{"compound": "GaSeSi", "space_group": "R-3m", "method": "r²SCAN+D4", "mean atomic volume [Å³ per atom]": 23}
{"compound": "Ba₂CN₂O₃Si", "space_group": "R-3c", "system": "no spin", "method": "PBE0", "mean atomic volume [Å³ per atom]": 19}
{"compound": "ZnGa2GeN4", "space_group": "I-4", "method": "HSE06 hybrid DFT", "mean atomic volume [Å³ per atom]": 11}
{"compound": "Li-Sc-Bi compound LiScBi", "space_group": "F-43m", "method": "r2SCAN meta-GGA", "mean atomic volume [Å³ per atom]": 22}
{"compound": "lithium silver scandium sulfide LiAgSc₂S₄", "space_group": "Imma", "method": "r2SCAN meta-GGA", "mean atomic volume [Å³ per atom]": 19}
{"compound": "NaInP2", "space_group": "P-421m", "method": "r²SCAN+rVV10", "mean atomic volume [Å³ per atom]": 26}
{"compound": "lanthanum nickel germanide LaNiGe₃", "space_group": "I4mm", "method": "DFT (PBEsol)", "mean atomic volume [Å³ per atom]": 18}
{"compound": "Ta-W-Re-Be compound TaWReBe", "space_group": "F-43m", "method": "r2SCAN meta-GGA", "mean atomic volume [Å³ per atom]": 15}
{"compound": "beryllium arsenide BeAs₂", "space_group": "C2/c", "method": "r2SCAN meta-GGA", "mean atomic volume [Å³ per atom]": 19}
{"compound": "AlSnSbO6", "space_group": "P312", "method": "r2SCAN meta-GGA", "mean atomic volume [Å³ per atom]": 11}
{"compound": "Cs₂Hg₂Sb₄SnZn", "space_group": "Pmn2₁", "method": "HSE06 hybrid DFT", "mean atomic volume [Å³ per atom]": 34}
{"compound": "InSb (indium(III) antimonide)", "space_group": "Pbam", "method": "r²SCAN+rVV10", "mean atomic volume [Å³ per atom]": 35, "experiment": "InSb (F-43m): volume = 33.85 Å³/atom (diffraction)"}
{"compound": "I₂Mg₃Te₂", "space_group": "P-3m1", "method": "r²SCAN+rVV10", "mean atomic volume [Å³ per atom]": 30}
{"compound": "Bi₂MgS₄SeSn", "space_group": "P3m1", "method": "r2SCAN meta-GGA", "mean atomic volume [Å³ per atom]": 25}
{"compound": "Gd3LuGe4O14", "space_group": "R-3m", "method": "r2SCAN meta-GGA", "mean atomic volume [Å³ per atom]": 11}
{"compound": "Al₂GeSe", "space_group": "P-4m2", "method": "r²SCAN+rVV10", "mean atomic volume [Å³ per atom]": 24}
{"compound": "hafnium zirconium carbide HfZr₂C₂", "space_group": "P-3m1", "method": "r2SCAN meta-GGA", "mean atomic volume [Å³ per atom]": 15}
{"compound": "ClNa₄O₁₂V₃Zn₃", "space_group": "P6₃", "method": "r2SCAN meta-GGA", "mean atomic volume [Å³ per atom]": 19}
{"compound": "Cu₁₁GeS₁₅Se₃Zn₆", "space_group": "P31m", "method": "r2SCAN meta-GGA", "mean atomic volume [Å³ per atom]": 19}
{"compound": "TaF₃ (tantalum trifluoride)", "space_group": "C2/m", "method": "r²SCAN+rVV10", "mean atomic volume [Å³ per atom]": 13}
{"compound": "In3AlF6", "space_group": "R-3", "method": "r2SCAN meta-GGA", "mean atomic volume [Å³ per atom]": 17}
{"compound": "Cl₄Cs₂O₂W", "space_group": "Imm2", "method": "r2SCAN meta-GGA", "mean atomic volume [Å³ per atom]": 29}
{"compound": "GeSSe", "space_group": "C2", "method": "r2SCAN meta-GGA", "mean atomic volume [Å³ per atom]": 38}
{"compound": "scandium zirconium niobium nitride Sc₄Zr₃NbN₈", "space_group": "I4/mmm", "method": "r2SCAN meta-GGA", "mean atomic volume [Å³ per atom]": 11}